Compound, Space group, System, Method, Theoretical band gap [eV], observed
B1 strontium telluride, -, "+2.4% (110) biaxial strain, out-of-plane dimension fixed", PBE, 1.81, unstrained SrTe (Fm-3m): smallest direct gap = 3.6 eV (optical spectroscopy)
Nb₄FeRu₃Sb₄, #215, -, HSE06, 0.90, -
ScGaAl₂N₄, #99, under uniaxial strain of +2% in the [001] direction, PBEsol, 0.68, -
In₂AlN₃, #156, at the lattice parameters of Ga₂AlN₃, HSE06+D3(BJ), 2.01, -